Computed values

formula  symmetry  case  functional  remark  result  lab value
orthorhombic SrRuO3  Imma  -  MACE-MPA-0 (machine-learned potential)  -  volume 12.6 Å^3/atom  SrRuO3 (Pnma): volume = 12.08 Å³/atom (diffraction)
MoTe2  -  2D sheet  GGA-PBE  without LO-TO splitting  maximum zone-center phonon frequency (no LO-TO splitting) 286 1/cm  -
BaTiO3  Amm2  -2.4% biaxial strain in the (001) plane  PET-MAD-S 1.6 (machine-learned potential)  -  volume 12.6 Å^3/atom  unstrained BaTiO3 (Amm2): volume = 12.87 Å³/atom (diffraction)
tetragonal CaHgSn2  P4/mmm  -  optB88-vdW  -  volume 26.0 Å^3/atom  -
monoclinic TaW2Mo2  C2/m  -  GGA-PBEsol  -  electronic DOS in a window of about ±0.2 eV centered on the Fermi energy 0.437 states/eV per atom  -
rhombohedral NiAl  R-3m  initial space group C2/m  PET-OMAD-S (machine-learned potential)  -  elastic constant C44 56.99 GPa; energy per atom referenced to the CuPt-type structure 0.240 meV per atom; ν (Hill average) 0.307; longitudinal wave speed cL in a polycrystal 6.121 km s⁻¹; aggregate shear-wave velocity VS 3.230 km s⁻¹; θD^el 466.7 K  NiAl (Pm-3m): Poisson's ratio = 0.313 (298 K)
orthorhombic NbW2MoSe8  Pmm2  biaxially strained by -2.25% in the (010) plane  GFN1-xTB (tight binding)  -  calculated bandgap 0.00 eV  -
antiperovskite Mn3PdN  Pm-3m  -  r²SCAN  not the ground state  magnetic moment 2.28 μB/atom  -
LiBPbO4  I-4  -  SevenNet-l3i5+D3(BJ) (machine-learned potential)  -  elastic constant C44 36.51 GPa; ν (Hill average) 0.314; longitudinal wave speed cL in a polycrystal 4.370 km s⁻¹; aggregate shear-wave velocity VS 2.276 km s⁻¹; θD^el 332.9 K  -
vacancy-ordered double perovskite K2OsBr6  -  uniaxial [001] strain of -1%  GGA-PBEsol  -  electronic DOS in a window of about ±0.2 eV centered on the Fermi energy 0.523 states/eV per atom; spin polarization around the Fermi energy -94.93 %; highest spin magnetic moment among all atomic sites 1.392 μ_B; total energy per atom referenced to zero strain 0.130 meV per atom; uniaxial stress (tension positive) -0.119 GPa  -
orthorhombic LaTaO4  Cmc2_1  -  DFT-LDA  -  maximum distance from La to its first-shell neighbors 2.852 Å  -
rhombohedral Mo3IrO8  R-3  biaxially strained by -1.6% in the (0001) plane  GGA-PBE  -  εzz (z normal to the (0001) plane) 1.187 %  -